DFT results

At the GGA-PBEsol level, Re3Ir (space group Pm-3m, cubic) (-1% biaxial strain in the (001) plane) shows a computed band gap E_g of 0.00 eV.
According to HSE03, wurtzite HgSe (space group P63mc) has a computed band gap E_g of 0.00 eV. Experiment gives HgSe (F-43m) a band gap of 0.0 eV (zero-gap material).
At the HSE06 hybrid DFT level, Eu4MgIn3 (space group R-3m, rhombohedral) (on the lattice of Ca4MgIn3) shows a computed band gap E_g of 0.00 eV.
According to HISS, LaCe2Sn3Bi6 (space group C2/m) has a computed band gap E_g of 0.00 eV.
According to evGW0@r2SCAN, chalcopyrite ZnSiP2 (-0.8% biaxial strain in the (110) plane) has a computed band gap E_g of 1.97 eV. As measured, unstrained ZnSiP2 (chalcopyrite, I-42d) has a band gap of 2.07 eV.
At the HSE06 hybrid DFT level, La2Mo4O15 (space group P21/c) (+1% biaxial strain in the (001) plane, other dimensions held) shows a computed band gap E_g of 4.72 eV.
According to MS-PBEl, IrPtAg2Al4 (space group P4mm, tetragonal) (-1.5% uniaxial strain along [100]) has a computed band gap E_g of 0.00 eV.
At the HSE06 hybrid DFT level, InGaS3 (space group P61, hexagonal) (+1% biaxial strain in the (0001) plane) shows a computed band gap E_g of 3.22 eV. In the lab, unstrained InGaS3 (P61) shows a band gap of 2.73 eV (imaging spectroscopic ellipsometry).
At the HSE06 hybrid DFT level, Sc3Y2Ga2N7 (space group R3m, rhombohedral) (-2.4% biaxial strain in the (0001) plane) shows a computed band gap E_g of 1.27 eV.
At the GGA-PBEsol level, SnS3 (space group P4/nmm, tetragonal) shows a computed band gap E_g of 0.00 eV.
At the DFT-LDA level, Ru4IrNiAl6 (space group P4mm, tetragonal) shows a computed band gap E_g of 0.00 eV.
According to PBE0, BaMgBiF (space group P4/nmm, tetragonal) has a computed band gap E_g of 2.23 eV. Experimentally, it has a band gap of 0.9 eV (LaOAgS-type (1111) tetragonal, powder, diffuse reflectance).
According to PBEsol+DMFT, Pd6Pt (space group C2/m, monoclinic) has a computed band gap E_g of 0.00 eV.
According to PBE0, CdGePSb (space group C2, monoclinic) has a computed band gap E_g of 1.20 eV.
At the r2SCAN meta-GGA level, NiCo2HfO6 (space group R3, rhombohedral) (+1.6% biaxial strain in the (0001) plane) (remark: doubtful: the run may have ended in a false, metastable or unconverged electronic or spin state) shows a computed band gap E_g of 0.00 eV.
At the HSE06 hybrid DFT level, BaCa3Sn2Sb4 (space group C2, monoclinic) (at 2 GPa) shows a computed band gap E_g of 0.00 eV.